Q: What does r²SCAN+rVV10 give for Hg2Ru2O7 [Fd-3m]?
A: The net spin moment is 0.00 μB/atom.

Task: estimate the DFT (r2SCAN) result for Y2Zn3 [Cmcm] (remark: the magnetic order is undecided).
Answer: net spin moment 0.08 μB/atom

Q: What does DFT (r2SCAN) give for rhombohedral Co4Ir3 [R-3m, #166]?
A: The ρ_calc is 15.27 g cm⁻³, the E_hull (compound itself excluded from the hull) is 53 meV/atom, the cohesive energy Ec is 5.70 eV/atom and the density of states at the Fermi energy is 0.86 per eV per atom.

Q: What does DFT (r2SCAN) give for Hf5Sn3 [P63/mcm]?
A: The heat of formation is -0.43 eV/atom.

Q: What does r²SCAN+U give for triclinic Fe13O15 [P-1, #2]?
A: The atomic volume is 10.6 A^3/atom.

Q: What does r²SCANh give for Cu8In7GaSe8S8 [C2]?
A: The net spin moment is 0.00 μB/atom.

Q: What does DFT (r2SCAN) give for the (40-1) monoclinic Hf3Be2B4 surface [C2/m, #12]?
A: The E_surf is 2.90 J/m².

Q: What does r²SCAN+rVV10 give for the (20-1) surface of Cu2HfSe3 [C2/m]?
A: The IP is 5.14 eV.

Q: What does DFT (r2SCAN) give for the (221) cubic Ti3Zn2N surface [P4132, #213]?
A: The E_surf is 2.07 J/m².

Task: estimate the RPBE result for the (001) tetragonal Ba2Nb5O9 surface [P4/mmm, #123] (remark: on the BaO side of (001), next to Ba and O).
Answer: activation barrier Ea for dissociating gaseous H2 on the surface, calculated with the RPBE functional 0.458 eV, H2 dissociation TS energy (RPBE) 0.46 eV and final-state energy EFS for H2 dissociation (adjacent fragments, RPBE) 0.44 eV

Task: estimate the the study of a defect (r²SCAN, against HSE06's band edges) result for the Ru_B defect in orthorhombic MgB7 [Imma, #74].
Answer: ΔHf of the defect at EF = E_VBM + Eg/2 in its most favorable growth limit 4.19 eV

Q: What does hybrid DFT (HSE06) give for PbFCl-type ZrOS?
A: The computed min. direct gap is 1.60 eV, the computed SOC-corrected band gap is 1.55 eV, the ρ_calc is 5.68 g cm⁻³ and the E_hull (compound itself excluded from the hull) is 27 meV/atom.
Experiment gives ZrOS (phase not stated) a density of 4.87 g/cm³.

Task: estimate the an estimate of Ce³⁺'s light (r²SCAN+U ΔSCF and a learned potential's force constants) result for BaHCl3 [P21/m].
Answer: estimated Stokes shift of the Ce³⁺ emission 0.36 eV and estimated bandwidth of each component of the Ce³⁺ emission doublet at 300 K 233 meV

Task: estimate the r²SCAN+U result for triclinic NaCa4Ti4TaSi5O25 [P1, #1].
Answer: net spin moment 0.00 μB/atom

Q: What does DFT (r2SCAN) give for the (101) orthorhombic CsSbTeO6 surface [Imma, #74]?
A: The E_surf is 0.99 J/m².

Task: estimate the r²SCAN0 result for cubic Ba8ScZr7O24 [Pm-3m, #221].
Answer: heat of formation -3.56 eV/atom

Q: What does hybrid DFT (HSE06) give for triclinic LaYTa2(PO4)4(SO4)2 [P1, #1]?
A: The computed band gap is 4.80 eV.

Task: estimate the DFT (r2SCAN) result for cubic Cu24Al5 [I-43m, #217].
Answer: atomic volume 12.1 A^3/atom

Task: estimate the r²SCAN+U+rVV10 result for monoclinic CuMn2O5 [C2/c, #15].
Answer: rigidity modulus 100 GPa and elastic modulus 258 GPa

Task: estimate the DFT (r2SCAN) result for the (100) tetragonal HoAgTe2 surface [P-421m, #113].
Answer: E_surf 0.45 J/m²

Q: What does DFT (r2SCAN) give for tetragonal Sr2CuFeO3S [P4/nmm, #129]?
A: The computed band gap is 0.99 eV.

Q: What does DFT (r2SCAN) give for the (221) AuCu3-type YIn3 surface?
A: The vacuum work function is 3.88 eV.

Q: What does r²SCAN+rVV10 give for Mg2HgZnS4 [I-42m]?
A: The rigidity modulus is 21 GPa and the elastic modulus is 58 GPa.

Task: estimate the DFT (r2SCAN) result for hexagonal HfSi2 [P6422, #181].
Answer: atomic volume 16.0 A^3/atom
Experimentally, HfSi2 (Cmcm) has a volume of 16.23 Å³/atom (diffraction).

Task: estimate the r²SCAN+D4 result for Al2Se3 [R-3m].
Answer: exfoliation energy normalised by in-plane area 14.6 meV/Å^2 and exfoliation energy without dispersion correction 2.87 meV/Å^2

Q: What does DFT (r2SCAN) give for cubic MgSc2Te4 [Fd-3m, #227]?
A: The electronic part of the relative permittivity at the r²SCAN level is 8.34.

Task: estimate the DFT (r2SCAN) result for the (110) surface of B2 PdCu [Pm-3m].
Answer: Ead (intact H2O, r2SCAN) -0.36 eV

Q: What does HSE06+D3 give for orthorhombic HfSnS3 [Pnma, #62]?
A: The computed band gap is 1.41 eV.

Q: What does DFT (r2SCAN) give for the (103) surface of YRh2Ge2 [I4/mmm]?
A: The vacuum work function is 4.33 eV.

Q: What does DFT (r2SCAN) give for CuAl2-type FeGe2?
A: The ΔE for the lowest-energy site swap of two unlike atoms is 2.84 eV.

Q: What does DFT (r2SCAN) give for Fe3Sn [Pm-3m]?
A: The ρ_calc is 8.49 g cm⁻³, the E_hull (compound itself excluded from the hull) is 92 meV/atom, the cohesive energy Ec is 4.22 eV/atom and the density of states at the Fermi energy is 0.39 per eV per atom.

Q: What does hybrid DFT (HSE06) give for tetragonal Ca2OTe [P4/nmm, #129]?
A: The computed min. direct gap is 2.73 eV.